Computed values

r2SCAN meta-GGA run on Mg₂SnSiAs₄ in I4̄ finished: volume per atom = 25.4 Å³/atom
r2SCAN+SOC run on Ca2Ni12P7 in P-6, Sr substituting for Ca (15-fold site), 1 in 4 finished: energy of substitution = 0.82 eV
TASK run on GaSnTe in C2/m finished: density of states within about 0.4 eV of the Fermi energy = 0.068 states/eV per atom
r2SCAN+SOC run on LuAg4 in I4/m, (110) surface, 9.4 Å film finished: calculated energy gap = 0.00 eV
M06-SX run on A15 Nb₃Te finished: density of states within about 0.4 eV of the Fermi energy = 0.377 states/eV per atom
optPBE-vdW run on ZrAgAl(101̄0) surface in P6̄2m, 17.6 Å thick (remark: doubtful: it includes the strain energy of another functional's geometry) finished: γ_surf = 1.76 J/m2
DFT-LDA run on zincblende magnesium selenide finished: calculated maximum bandgap in the neighbourhood of the Fermi energy = 2.408 eV, calculated energy separation between the highest filled and lowest empty states = 2.408 eV; vs lab value: band gap = 4.05 eV (zinc blende, 300 K)
HSE06 hybrid DFT run on La₅Pb₃Sb in P6₃/mcm finished: density of states within about 0.4 eV of the Fermi energy = 0.493 states/eV per atom
r2SCAN meta-GGA run on K2Na2SSe in P4mm, neutral K interstitial, 24-atom cell finished: largest atomic shift in the host crystal = 0.494 Å
DD-RSH-CAM run on ordered Mg₀.₂₅Zn₀.₇₅O in Cmmm finished: calculated maximum bandgap in the neighbourhood of the Fermi energy = 4.404 eV, calculated energy separation between the highest filled and lowest empty states = 4.404 eV; vs lab value: Mg0.25Zn0.75O (alloy, P63mc): band gap = 3.83 eV (film, optical absorption)
HSE03 run on BaSrIn in F4̄3m finished: calculated energy gap = 0.00 eV
r2SCAN+SOC run on Au4Si in I-42m finished: density of states within about 0.2 eV of the Fermi energy = 0.106 states/eV per atom
MACE-MPA-0 (machine-learned potential) run on pyrochlore Lu₂Zr₂O₇ finished: E_form = -3.57 eV/atom
HSEsol run on LaAu2ZnGa2 in P-3m1, (11-20) surface, 4.4 Å film finished: density of states within about 0.2 eV of the Fermi energy = 0.577 states/eV per atom
GAM run on NiZn6 in Cmcm, neutral Zn vacancy (next to 2 Ni and 9 Zn), 28-atom cell finished: density of states within about 0.4 eV of the Fermi energy = 0.311 states/eV per atom
HSE06 hybrid DFT run on YSc₂Sb₃ in I4/mmm finished: calculated energy gap = 0.00 eV
r2SCAN meta-GGA run on LaIr2Al2 in P4/nmm, (100) surface, 8.5 Å film finished: density of states within about 0.2 eV of the Fermi energy = 0.574 states/eV per atom
r2SCAN+SOC run on Mo2IrRh in Pmm2 finished: density of states within about 0.4 eV of the Fermi energy = 0.743 states/eV per atom
r2SCAN meta-GGA run on A15 Mo₃Ge, Nb dopant on a Ge site (Nb_{Ge}), x_Nb = 12.5% finished: unit-cell edge length a = 4.957 Å, average nearest-neighbor distance at the 12-coordinate dopant site = 2.809 Å, ΔV/V (per-atom volumes) = 1.333 %
vdW-DF2 run on IrPdNi₂Si₂ in P4mm finished: density of states within about 0.4 eV of the Fermi energy = 0.388 states/eV per atom
r2SCAN meta-GGA run on FrYO₂ in P6₃/mmc finished: volume per atom = 19.2 Å³/atom
r2SCAN meta-GGA run on SrAu₂AgZn₂(101̄0) surface in P3̄m1, 3.9 Å thick finished: γ_surf = 1.00 J/m2
GGA-PBEsol run on Sr₆SeTe₅(010) surface in C2/m, 13.9 Å thick finished: calculated direct gap E_g,dir = 1.513 eV
LDA (VWN) run on beta1-trinickel silicide finished: calculated energy gap = 0.00 eV; vs lab value: band gap = 0 eV (metallic, no gap)